| crystal | space group | case | functional | result | experimental value |
|---|---|---|---|---|---|
| WZ InP | - | - | PBE | average volume per atom 26.6 Å³ per atom | InP (F-43m): volume = 25.03 Å³/atom (diffraction) |
| BiAsSeTe2 | R3m | - | optB88-vdW | average volume per atom 31.3 Å³ per atom | - |
| MnNbO4 | #119 | - | TPSS | magnetization M 0.66 μB/atom | - |
| C5Hf8 | #166 | - | r2SCAN | enthalpy of formation -0.94 eV atom⁻¹ | - |
| SSeSn | #9 | +1.6% uniaxial strain along [010], other dimensions held | PBEsol | electron band mass 0.23 m0 | - |
| gamma-NOTa | - | +1% biaxial strain in the (001) plane | PBEsol | lattice parameter along the a axis 13.15 Å; b-axis lattice constant 3.889 Å; lattice constant c 6.656 Å; ρ_calc 8.648 g cm⁻³; mean nearest-neighbor separation 1.947 Å; shortest Ta–neighbor distance in the first coordination shell 1.905 Å | NOTa (C2/m): a = 12.931, b = 3.874, c = 6.698 Å (powder X-ray diffraction, on the paper's own axes) |
| AlFLiP | #186 | - | PBEsol | calculated minimum vertical band gap 1.637 eV | - |
| K2CO3 | P63/mmc | - | r2SCAN | average volume per atom 16.3 Å³ per atom | K2CO3 (P21/c): volume = 15.71 Å³/atom (diffraction) |
| ordered Ga0.5In0.5Sb | #12 | - | r2SCAN | electronic DOS in a window of about ±0.2 eV centered on the Fermi energy 0.363 states/eV per atom; average band velocity magnitude at E_F 10.60 10⁵ m/s | - |
| I6LiSbTl2 | #225 | - | PBEsol | directional harmonic mean hole mass ⟨1/m_h*⟩⁻¹ 1.211 m0 | - |
| Ge2N4SiZr | #82 | - | PBE | calculated band-gap energy 0.00 eV | - |
| D022 Al3V | #139 | - | PW91 | electronic DOS in a window of about ±0.2 eV centered on the Fermi energy 0.205 states/eV per atom; average band velocity magnitude at E_F 2.126 10⁵ m/s | - |
| CsHfI6Rb | #216 | - | MACE-MPA-0 (machine-learned potential) | enthalpy of formation -1.40 eV atom⁻¹ | - |
| GaLa2O6Ti | #123 | at 20 GPa | CHGNet 0.3.0 (machine-learned potential) | average volume per atom 11.2 Å³ per atom | - |
| CuIr | #166 | started as C2/m | r2SCAN | average band velocity magnitude at E_F 3.986 10⁵ m/s | - |
| Zn4S2SeTe | P3m1 | P3m1 order with 40% unlike pairs | HSE06@PBE | calculated band-gap energy 1.12 eV | - |